Computed values

Pb2ZrHfO6 (P4/mmm); PBE; density: 8.893 g/cm3; mean nearest-neighbor separation: 2.258 Å; unit-cell edge length a: 4.176 Å; c-axis length: 8.353 Å; mean Hf-site bond distance (CN = 6): 2.085 Å
half-Heusler TaFeSb (F-43m), -1.5% uniaxial strain along [110]; PBE; density: 11.35 g/cm3; mean nearest-neighbor separation: 2.556 Å; shortest Ta–neighbor distance in the first coordination shell: 2.552 Å; maximum distance from Ta to its first-shell neighbors: 2.594 Å; mean ε_trans: 0.466 %
Sc4PtZn (C2/m); LDA; density: 6.349 g/cm3; mean nearest-neighbor separation: 2.772 Å; unit-cell edge length a: 11.61 Å; lattice constant b: 3.231 Å; c-axis length: 6.389 Å; conventional-cell β: 106.1 °
MgSn2ZnO4 (P4/nmm); PBE+D3(BJ); density: 5.527 g/cm3; mean nearest-neighbor separation: 2.068 Å; unit-cell edge length a: 3.879 Å; c-axis length: 15.62 Å; mean Mg-site bond distance (CN = 4): 1.999 Å
rock-salt InN (Fm-3m); PBE; density: 8.259 g/cm3; unit-cell edge length a: 4.697 Å [measured: InN (hexagonal, P63mc): density 6.89 g/cm³]
Nb2O5 (P2/m); PBEsol; density: 4.599 g/cm3; mean nearest-neighbor separation: 1.919 Å; unit-cell edge length a: 3.830 Å; lattice constant b: 3.847 Å; c-axis length: 6.751 Å; conventional-cell β: 105.2 ° [measured: density 4.55 g/cm³ (H-Nb2O5), a = 21.08, b = 3.83, c = 19.33 Å (298 K, powder X-ray diffraction, on the paper's own axes)]
Ta2TiRuO8 (P2/m); PBE; density: 7.695 g/cm3; mean nearest-neighbor separation: 1.982 Å; unit-cell edge length a: 4.734 Å; lattice constant b: 3.044 Å; c-axis length: 9.567 Å; conventional-cell β: 90.50 °
Ti5C2N3 (R-3m); r2SCAN; density: 5.188 g/cm3; mean nearest-neighbor separation: 2.128 Å; unit-cell edge length a: 3.022 Å; c-axis length: 37.07 Å; mean Ti-site bond distance (CN = 6): 2.138 Å
EuGeN2 (P3m1); PBEsol; density: 6.830 g/cm3; mean nearest-neighbor separation: 1.988 Å; unit-cell edge length a: 3.471 Å; c-axis length: 5.886 Å; mean first-shell distance at the Ge site: 1.809 Å
TiTa (Cmmm); PBEsol; density: 11.14 g/cm3; mean nearest-neighbor separation: 2.807 Å; unit-cell edge length a: 3.230 Å; lattice constant b: 4.592 Å; c-axis length: 4.597 Å; minimum distance from Ti to any other atom: 2.807 Å
Ga2AlP3 (Cm), ordering with Cm symmetry, 44% of pairs unlike; LDA; density: 3.634 g/cm3; mean nearest-neighbor separation: 2.339 Å; unit-cell edge length a: 12.68 Å; lattice constant b: 3.824 Å; c-axis length: 10.81 Å; conventional-cell β: 115.2 °
NiO (P42/mnm); PBEsol; density: 5.735 g/cm3; mean nearest-neighbor separation: 1.874 Å; unit-cell edge length a: 5.534 Å; c-axis length: 2.825 Å; mean Ni-site bond distance (CN = 4): 1.895 Å [measured: NiO (Fm-3m): density 6.8 g/cm³ (theoretical density)]
Y2GaAlO6 (Cm); PBEsol; density: 5.117 g/cm3; mean nearest-neighbor separation: 1.987 Å; unit-cell edge length a: 11.32 Å; lattice constant b: 3.196 Å; c-axis length: 6.843 Å; conventional-cell β: 103.7 °
Li3Sb (P4/mmm); PBEsol; density: 3.302 g/cm3; mean nearest-neighbor separation: 2.931 Å; unit-cell edge length a: 4.145 Å; c-axis length: 4.174 Å; mean Li-site bond distance (CN = 12): 2.938 Å [measured: Li3Sb (phase not stated): density 3.2 g/cm³ (290 K)]
Ni (Fm-3m); LDA; density: 9.725 g/cm3; mean nearest-neighbor separation: 2.420 Å; unit-cell edge length a: 3.422 Å; mean Ni-site bond distance (CN = 12): 2.420 Å [measured: density 8.9 g/cm³ (fcc, 298 K), a = 3.524 Å (cubic)]
Hf3AuZn2 (P-3m1); PBEsol; density: 13.23 g/cm3; mean nearest-neighbor separation: 2.839 Å; unit-cell edge length a: 4.671 Å; c-axis length: 5.733 Å; mean Hf-site bond distance (CN = 14): 3.052 Å